In the lab, Sb2Se2Te (R3m) shows a volume of 28.79 Å³/atom (diffraction). HSE06+D3(BJ) predicts that Sb$_{2}$Se$_{2}$Te (R$\bar{3}$m) has a volume of 26.8 Å^3/atom. PBEsol gives LaScPd$_{2}$ intermetallic (P4/mmm) an electronic DOS in a window of about ±0.2 eV centered on the Fermi energy of 0.932 states/eV per atom, an average Fermi velocity of 4.230 10⁵ m/s, a direction-averaged Drude plasma frequency of 5.233 eV, a ħω_p,ab of 5.574 eV, an intraband plasma frequency ω$_{p}$ (E ∥ c) of 4.475 eV and an orientation-averaged ρλ product of 8.652 10⁻¹⁶ Ω m². PBEsol+D3 predicts that NaAgO2 (C2/m) has a volume of 12.6 Å^3/atom. HISS+SOC predicts that Pt2AgGa (P4/mmm) has a theoretical band gap of 0.00 eV.